{"formula": "intermetallic TaMoIrRh", "sg": "No. 47", "xc": "DFT-r2SCAN", "bulk modulus [GPa]": 292}
{"formula": "molybdenum rhenium gallium carbide (MoReGaC)", "sg": "No. 164", "xc": "DFT-HSE06", "elastic constant C33 [GPa]": 330.0, "elastic constant C44 [GPa]": 86.15, "Poisson's ratio (Hill average)": 0.405, "longitudinal speed of sound in a polycrystal [km/s]": 4.720, "transverse speed of sound in a polycrystal [km/s]": 1.888, "elastic Debye temperature [K]": 270.4}
{"formula": "COSe", "sg": "No. 160", "xc": "HSE06+D3", "calculated band gap [eV]": 5.30}
{"formula": "calcium tantalum nitride (CaTaN2)", "sg": "No. 141", "xc": "DFT-r2SCAN", "energy of formation [eV per atom]": -1.23, "observed": "CaTaN2 (R-3m): formation enthalpy = -643.7 kJ/mol (powder, high-temperature oxide melt drop solution calorimetry)"}
{"formula": "Cu2Al3", "sg": "P-3m1", "case": "+1.6% biaxial strain in the (10-10) plane, other dimensions held", "xc": "DFT-PBEsol", "density of states within about 0.2 eV of the Fermi level [states/eV per atom]": 0.288, "energy relative to the unstrained cell [meV/atom]": 5.692, "mean in-plane stress, positive in tension [GPa]": 3.879}
{"formula": "manganese silver selenide (MnAg3Se4)", "sg": "No. 121", "case": "spin polarization neglected", "xc": "DFT-r2SCAN", "remark": "doubtful: it includes the strain energy of another functional's geometry", "energy relative to the ferromagnetic start [meV per Mn atom]": 992.7}
{"formula": "lithium tungsten oxide (Li6WO6)", "sg": "No. 148", "case": "lattice parameters set to Li6UO6 values", "xc": "DFT-PBEsol", "remark": "without LO-TO splitting", "top optical phonon [cm⁻¹]": 734}
{"formula": "thallium silver hydride (Tl3AgH4)", "sg": "No. 44", "xc": "PET-OMat-S (machine-learned potential)", "volume [Å³ per atom]": 18.5}